First-principles data

| crystal | symmetry | case | functional | remark | result | experiment |
|---|---|---|---|---|---|---|
| hexagonal Y2MgGeS6 | P-6m2, #187 | - | PET-MAD-S 1.6 (machine-learned potential) | - | modulus of rigidity (Hill average) 13.79 GPa; E_VRH 38.54 GPa; second-order elastic constant C11 86.44 GPa; second-order elastic constant C12 67.66 GPa; second-order elastic constant C13 47.26 GPa; second-order elastic constant C33 74.68 GPa | - |
| cubic K3Sb | Fm-3m, #225 | at 1 GPa | DFT-PBEsol | without LO-TO splitting | highest optical phonon frequency at Γ 126 cm⁻¹ | - |
| tetragonal calcium barium zirconium oxide (CaBaZr2O6) | P4mm, #99 | - | DFT (LDA) | - | ΔE relative to P4/mmm -7.05 meV/atom | - |
| tetragonal intermetallic Fe3Co2Pt | P4/mmm, #123 | - | WC | - | D(E) averaged from about 0.2 eV below to about 0.2 eV above E_F 0.680 states/eV per atom; spin polarization near the Fermi level -54.03 %; maximum atom-resolved spin moment 2.822 μB | - |
| orthorhombic intermetallic AuIn | Cmmm, #65 | at 6 GPa | DFT-PBEsol | doubtful | Fermi-surface average of v_F 13.66 10⁵ m/s | - |
| titanium vanadium oxide (TiVO4) | - | two-dimensional crystal | DFT-PBE | - | D(E) averaged from about 0.2 eV below to about 0.2 eV above E_F 0.570 states/eV per atom; spin polarization near the Fermi level 99.92 %; maximum atom-resolved spin moment 0.924 μB | - |
| monoclinic NiCdSeTe | Cm, #8 | - | hybrid DFT (HSE06) | - | calculated bandgap 0.00 eV | - |
| tetragonal yttrium molybdenum silicide (YMoSi) | P4/nmm, #129 | - | RPBE | doubtful: the cell is unstable against strain in DFT | second-order elastic constant C11 134.2 GPa; second-order elastic constant C12 148.3 GPa; second-order elastic constant C13 61.15 GPa; second-order elastic constant C33 182.3 GPa; second-order elastic constant C44 74.65 GPa | - |
| In4AlP5 | R3m | +2.4% biaxial strain in the (10-10) plane | PET-OMat-S (machine-learned potential) | - | atomic volume 26.1 Å3/atom | - |
| tetragonal ordered Hf0.2Ti0.8N | I4/m, #87 | - | GFN1-xTB (tight binding) | - | modulus of rigidity (Hill average) 108.0 GPa; E_VRH 278.9 GPa; second-order elastic constant C11 375.1 GPa; second-order elastic constant C12 148.7 GPa; second-order elastic constant C13 140.2 GPa; second-order elastic constant C33 390.6 GPa | Hf0.2Ti0.8N (alloy, Fm-3m): Young's modulus = 447 GPa (film, Berkovich nanoindentation) |
| delafossite AlCuO2 | R-3m, #166 | - | DFT (LDA) | without LO-TO splitting | highest optical phonon frequency at Γ 779 cm⁻¹ | highest zone-centre phonon = 773 cm⁻¹ (delafossite 3R, powder, 300 K, Raman spectroscopy) |
| hexagonal ordered W0.5Mo0.5S2 | P-6m2, #187 | +2% uniaxial strain along [11-20] | PBE+D3(BJ) | - | cell parameter a 3.156 Å; cell parameter along the c axis 12.07 Å; density 6.431 g/cc; mean nearest-neighbour distance 2.397 Å; minimum distance from W to its nearest neighbors 2.401 Å; longest W–neighbour distance in the first coordination sphere 2.417 Å | - |